DFT results

crystal  space group  case  method  remark  ionization potential (IP) [eV]  expt.
Mg2CdZnO4  R3m  (11-20) surface, 4.7 Å film  HSE06  -  6.2  -
Al1 N5 Sc4  Immm, orthorhombic  (010) surface plane, 4.4 Å film  HSE03  -  3.9  -
La2Si3N4O3  P-421m  (100) surface, 11.7 Å film  PBE  -  3.9  -
Br3 Cl1 Mg2  P2/m, monoclinic  free-standing 2D crystal, 1 layer  PBE+D3  -  7.3  -
Pb4 S3 Se1  R-3m, rhombohedral  (10-10) surface plane, 6.2 Å film  PBE  -  4.6  -
NaMgF3  Pnma  (001) surface, 10.7 Å film  PBEsol+D3(BJ)  -  8.0  -
C1 N4 Si2  Aea2, orthorhombic  (100) surface plane, 13.8 Å film  HSE06@PBE  -  7.5  -
Sb2 Se2 Te1  R-3m, rhombohedral  free-standing 2D crystal, 1 layer  PBE+D3  -  5.4  -
LiAlO2  P41212  (001) surface, 7.8 Å film  HSE06@PBE  -  7.6  -
MoSeTe  P63mc  sheet, 1 layer  PBE  doubtful  5.5  -
ZnSe (zinc selenide)  -  (110) surface plane, 10.0 Å film  HSEsol  -  6.4  ionisation energy 6.82 eV ((110) face)
BiSbSe2Te  R3m  sheet, 1 layer  HSE06@PBE  -  5.9  -
Al2 Ga1 N3  Cmc21, orthorhombic  (100) surface plane, 9.4 Å film  HSE06@PBE  -  6.8  -
rock salt rubidium hydride  Fm-3m, cubic  (110) surface plane, 8.4 Å film  HSE06@PBE  -  3.9  -
SnF2  P41212  (001) surface, 19.3 Å film  PBE0@PBE  -  7.0  -
alpha-mercuric iodide  P42/nmc, tetragonal  free-standing 2D crystal, 2 layers  r²SCAN+D4  -  6.3  -
Hf1 Pt1 Si1  F-43m, cubic  (110) surface plane, 8.6 Å film  PBE  -  4.1  -
Br1 Cl1 Li2  P4/mmm, tetragonal  (110) surface plane, 21.4 Å film  PBE+D3(BJ)  -  6.9  -
CuPt-ordered Ga2PAs  R3m  (11-20) surface, 7.8 Å film  PW91  -  5.1  -
BiSb3SeTe5  -  sheet  PBE  -  4.9  -
Ga2AlAs2Sb  P3m1  (11-20) surface, 10.3 Å film  LDA  -  5.1  -
CrCl3  C2/m  sheet, 1 layer  LDA  -  6.5  -
RbLiO  P63/mmc  (11-20) surface, 6.8 Å film  HSE06@PBE  -  3.2  -
Al1 As3 Ga3 P1  Cm, monoclinic  (010) surface plane, 4.0 Å film  HSE06@PBE  -  5.8  -
ZrO2 (zirconia)  Pnma, orthorhombic  (010) surface plane, 5.1 Å film  AM05  -  5.6  -
fluorite-type strontium fluoride  -  (111) surface plane, 10.0 Å film  PBEsol  -  7.7  SrF2 (Fm-3m): ionisation energy 10.96 eV (printed as work function, Fermi energy plus half the gap)
Hf1 Mg1 N2  I-42d, tetragonal  (110) surface plane, 3.4 Å film  PBE  -  3.9  -
Pt1 S2 Se4 Sn2  Cm, monoclinic  free-standing 2D crystal, 2 layers  vdW-DF-cx  doubtful  5.8  -
Cs2SnBr2I4  Imm2  (110) surface, 13.7 Å film  RPBE  -  5.7  -
HfTiO4 (hafnium titanate)  I-4m2, tetragonal  (100) surface plane, 7.8 Å film  PBEsol  -  6.9  -
Ge1 O4 Si1  Cmmm, orthorhombic  (100) surface plane, 15.3 Å film  PBE0@PBE  -  9.7  -
GaP (gallium phosphide)  -  (110) surface plane, 11.5 Å film  PBE  -  5.4  ionisation energy 6.01 eV ((110) face)